Simulation summary

Crystal; Space group; System; Method; Result; experimental value
SiRuGe; P4/nmm; -; PET-MAD-S 1.6 (machine-learned potential); "Voigt–Reuss–Hill shear modulus 72.77 GPa; E_Hill 186.1 GPa; elastic stiffness constant C11 241.9 GPa; elastic stiffness constant C12 105.7 GPa; elastic stiffness constant C13 65.52 GPa; elastic stiffness constant C33 302.3 GPa"; -
BaTiF6; R-3m; on the lattice of BaGeF6; GGA-PBEsol; "Voigt–Reuss–Hill shear modulus 29.33 GPa; E_Hill 76.96 GPa; elastic stiffness constant C11 115.5 GPa; elastic stiffness constant C12 50.40 GPa; elastic stiffness constant C13 34.94 GPa"; -
L12 ScAl3; -; at 15 GPa; PET-OMAD-S (machine-learned potential); "Voigt–Reuss–Hill shear modulus 97.45 GPa; E_Hill 238.3 GPa; elastic stiffness constant C11 253.3 GPa; elastic stiffness constant C12 88.40 GPa; elastic stiffness constant C44 109.0 GPa; Voigt-Reuss-Hill Poisson ratio ν_VRH 0.223"; "ScAl3 (L1_2, Pm-3m) at ambient pressure: Poisson's ratio 0.22 (298 K); ScAl3 (Pm-3m) at ambient pressure: shear modulus 68 GPa, Young's modulus 166 GPa (295 K)"
cubic Mg2Si; -; -; GGA-PBEsol; "Voigt–Reuss–Hill shear modulus 46.31 GPa; E_Hill 109.2 GPa; elastic stiffness constant C11 119.2 GPa; elastic stiffness constant C12 25.29 GPa; elastic stiffness constant C44 45.88 GPa; Voigt-Reuss-Hill Poisson ratio ν_VRH 0.178"; shear modulus 47.6 GPa (single crystal, isotropic average of measured single-crystal elastic constants), Young's modulus 120 GPa (antifluorite), C11 121 GPa, C12 22 GPa (300 K), C44 46.4 GPa (300 K), Poisson's ratio 0.18
cooperite (PtS); -; -1% biaxial strain in the (001) plane; GGA-PBEsol; "Voigt–Reuss–Hill shear modulus 33.53 GPa; E_Hill 93.84 GPa; elastic stiffness constant C11 214.3 GPa; elastic stiffness constant C12 71.70 GPa; elastic stiffness constant C13 147.9 GPa"; -
ordered CaSe0.5S0.5; P4/mmm; -; PET-OMAD-S (machine-learned potential); "Voigt–Reuss–Hill shear modulus 36.16 GPa; E_Hill 88.65 GPa; max. Γ phonon freq. (computed cell) 220.8 cm-1; ΔE_mix vs. Fm-3m CaS and Fm-3m CaSe 15.35 meV/atom; Voigt-Reuss-Hill Poisson ratio ν_VRH 0.226; longitudinal wave velocity of the polycrystalline aggregate 5.533 km/s"; -
GaBP2; R3m; +4.5% uniaxial strain along [11-20]; GGA-PBEsol; "Voigt–Reuss–Hill shear modulus 74.06 GPa; E_Hill 177.7 GPa; strain energy 16.62 meV/atom; longitudinal stress in uniaxial tension (+) or compression (−) 7.481 GPa; Voigt-Reuss-Hill Poisson ratio ν_VRH 0.200; longitudinal wave velocity of the polycrystalline aggregate 7.319 km/s"; -
hexagonal Na3Sb; P63/mmc; -; PET-OMAD-S (machine-learned potential); "Voigt–Reuss–Hill shear modulus 12.78 GPa; E_Hill 31.46 GPa; elastic stiffness constant C11 41.84 GPa; elastic stiffness constant C12 13.82 GPa; elastic stiffness constant C13 4.66 GPa; elastic stiffness constant C33 45.71 GPa"; -
rock-salt ScN; -; -; PET-OMat-S (machine-learned potential); "Voigt–Reuss–Hill shear modulus 152.5 GPa; E_Hill 363.3 GPa; elastic stiffness constant C11 379.3 GPa; elastic stiffness constant C12 104.4 GPa; elastic stiffness constant C44 163.5 GPa; Voigt-Reuss-Hill Poisson ratio ν_VRH 0.191"; -
rock-salt SrO; Fm-3m; -; PBE+D3(BJ); "Voigt–Reuss–Hill shear modulus 58.90 GPa; E_Hill 145.1 GPa; elastic stiffness constant C11 180.3 GPa; elastic stiffness constant C12 45.11 GPa; elastic stiffness constant C44 53.73 GPa; Voigt-Reuss-Hill Poisson ratio ν_VRH 0.232"; shear modulus 60.7 GPa (240 K, Hill average of single-crystal elastic constants), Young's modulus 143 GPa (cubic, polycrystal, 293 K), C11 160.1 GPa (rock salt, single crystal), C12 46 GPa (rocksalt), C44 59.3 GPa (single crystal, 240 K), Poisson's ratio 0.212 (rock salt, single crystal, 300 K, Hill average from single-crystal constants, ultrasonic pulse)
ordered AlP0.5As0.5; P-4m2; +1.5% biaxial strain in the (001) plane; GGA-PBEsol; "Voigt–Reuss–Hill shear modulus 42.43 GPa; E_Hill 107.0 GPa; elastic stiffness constant C11 138.1 GPa; elastic stiffness constant C12 31.28 GPa; elastic stiffness constant C13 56.89 GPa"; -
ordered Sc0.75In0.25N; I4/mmm; -; PET-OMAD-S (machine-learned potential); "Voigt–Reuss–Hill shear modulus 133.1 GPa; E_Hill 325.3 GPa; elastic stiffness constant C11 357.0 GPa; elastic stiffness constant C12 107.0 GPa; elastic stiffness constant C13 119.4 GPa; elastic stiffness constant C33 351.8 GPa"; -